Formula  Space group  Case  Method  Remark  Result  lab value
Ag2Li3NaSb2  P-4m2  -  r2SCAN  -  shear elastic modulus 26 GPa; tensile modulus 65 GPa  -
Ga2NiMn2B2  P2/m  -  r2SCAN  -  maximum on-site magnetic moment 2.82 μ_B; saturation magnetisation μ_0M_s 0.00 T; magnitude of the spin polarization at the Fermi level 0.00 %; energy of the lowest non-ferromagnetic order relative to the ferromagnetic state -69 meV per magnetic atom  -
Sc2PS  R-3m  -  r2SCAN, quasi-harmonic to first order  -  average linear CTE at 300 K (r2SCAN) 10.5 ppm/K; average linear thermal expansion coefficient from 300 to 1000 K calculated with r2SCAN 11.6 ppm/K; mode-averaged Grüneisen parameter at 300 K calculated with the r²SCAN functional 1.54; thermal pressure coefficient αK_T at 300 K calculated with r²SCAN 3.12 MPa/K  -
B1 magnesium telluride  -  -  HSE06  -  theoretical lowest direct bandgap 3.08 eV; theoretical band gap with SOC 0.77 eV; D_calc 4.83 g cm⁻³; ΔE vs. competing phases 70 meV per atom  MgTe (F-43m): band gap = 3.6 eV; MgTe (phase not stated): band gap = 3.49 eV; MgTe (wurtzite, P63mc): density = 3.86 g/cm³ (calculated (X-ray) density)
WDy2O6  C2/c  -  r2SCAN  -  formation enthalpy -3.34 eV per atom  formation enthalpy = -2866 kJ/mol (298 K)
CdHgTe2(102) surface  I-42d  -  r2SCAN  -  E_surf 0.21 J/m²  -
LaSr2O3  I4/mmm  wavelength: 633, thickness: 10  PBEsol, from the optical spectrum  -  intraband plasma frequency 4.10 eV  -
BeLiP  Pnma  -  r2SCAN+rVV10  -  shear elastic modulus 59 GPa; tensile modulus 141 GPa  -
In3K3Si20  Pm-3n  -  r2SCAN  -  net magnetic moment μ 0.00 μB per atom  -
CH2ClF  P21  -  HSE06  -  theoretical energy gap 7.70 eV  -
Al2Zn15Na2  R-3m  wavelength: 633, thickness: 10  PBEsol, from the optical spectrum  -  intraband plasma frequency 5.13 eV  -
GaCo4Fe3  Im-3m  -  r2SCAN  -  D_calc 8.59 g cm⁻³; ΔE vs. competing phases 20 meV per atom; cohesive energy per atom 4.68 eV per atom; D(E_F) 0.18 per eV per atom  -
TiCuGdLaO6  P2_1/m  -  HSE06, on the structure from r2SCAN+U, of the electrons alone, at long wavelengths  -  linear birefringence 0.080; optical refractive index 2.207  -
TaZrMnK5O5F6  P4/nmm  -  r2SCAN+U+rVV10  -  theoretical lowest direct bandgap 2.98 eV  -
Cs2(NO3)Br  Pnma  (010) surface  r2SCAN+rVV10  perhaps lowered by a distortion  E_surf 0.27 J/m²  -
Sn3Zn2O8  P6_3mc  -  HSE06  -  theoretical lowest direct bandgap 3.36 eV; D_calc 6.46 g cm⁻³; ΔE vs. competing phases 80 meV per atom  -